Simulation summary

* TiSnO4 [I-4m2]: MACE-MPA-0 (machine-learned potential) formation energy -2.44 eV per atom
* Pb2Sn2Se2TeS [Cm], +0.8% uniaxial strain along [010]: PET-OMAD-S (machine-learned potential) lowest optical phonon at the zone centre (negative if imaginary) 26.43 cm⁻¹
* Rh [I4/mmm]: rev-vdW-DF2 volume 14.3 Å³ per atom; vs experiment: Rh (Fm-3m): volume = 13.75 Å³/atom (diffraction)
* Al2Se2S [Cm]: r2SCAN+D3(BJ) lowest optical phonon at the zone centre (negative if imaginary) 57.58 cm⁻¹
* Ge4SnTe5 [R-3m]: PET-MAD-S 1.6 (machine-learned potential) bulk modulus 46 GPa
* W2Nb2Si7Ge [I4mm]: r²SCAN (remark: without LO-TO splitting) highest zone-center phonon 403 cm⁻¹
* Sc2O3 [R-3]: LDA (remark: doubtful: it includes the strain energy of another functional's geometry) formation energy -3.87 eV per atom; vs experiment: Sc2O3 (Ia-3): formation enthalpy = -3.9523 eV/atom (298 K)
* CCl2F2 [Fdd2], at 6 GPa: rVV10 volume 15.0 Å³ per atom
* CaScZn4 [Pmmm]: PBEsol+SOC density of states within about 0.2 eV of the Fermi level 0.574 states/eV per atom
* Bi4Te4SeS [P2/m]: SevenNet-0+D3(BJ) (machine-learned potential) volume 31.1 Å³ per atom
* BiSbTe2S [P2/m]: HSE06+D3(BJ) (remark: doubtful: the gap is so narrow that the bands may be inverted) hole mass (harmonic mean over directions) 0.064 m_e
* Sr2MgSb2 [Cmc21], -2.4% uniaxial strain along [001]: PET-MAD-S 1.6 (machine-learned potential) lowest optical phonon at the zone centre (negative if imaginary) 61.82 cm⁻¹